First-principles data

Task: estimate the DFT (r2SCAN) result for cubic Ni₂GaO₄ (Fd3̄m).
Answer: G 53 GPa and Young's modulus 148 GPa

Experiment gives BeSe (F-43m) a cohesive energy of 725 kJ/mol (heats of formation).
Q: What does AFQMC on cohesion (with the RPA's size correction) give for zinc-blende beryllium selenide (F4̄3m)?
A: The auxiliary-field QMC cohesive energy E_coh is 4.09 eV per atom and the ratio of the correlation contribution to the total cohesive energy is 29.6 %.

Task: estimate the DFT (r2SCAN) result for Sr2CuO4 (I4/mmm).
Answer: average volume per atom 13.0 Å³/atom

Experimentally, NaAsS2 (P21/c) has a band gap of 2.23 eV.
Task: estimate the hybrid DFT (HSE06) result for NaAsS2 (P21/c).
Answer: calculated E_g 2.07 eV

Task: estimate the DFT (r2SCAN) result for monoclinic Ag₃F₅ (C2/m).
Answer: average volume per atom 14.9 Å³/atom

Task: estimate the r2SCAN+rVV10 result for cubic Pb₃GeTe₄ (Pm3̄m).
Answer: magnetic moment 0.00 μB/atom

Task: estimate the DFT (HSE06) result for triclinic copper metavanadate (P1̄).
Answer: E_g (HSE06 starting point for G₀W₀) 3.46 eV

Task: estimate the DFT (r2SCAN) result for Sc5As4Te (Immm).
Answer: average volume per atom 21.5 Å³/atom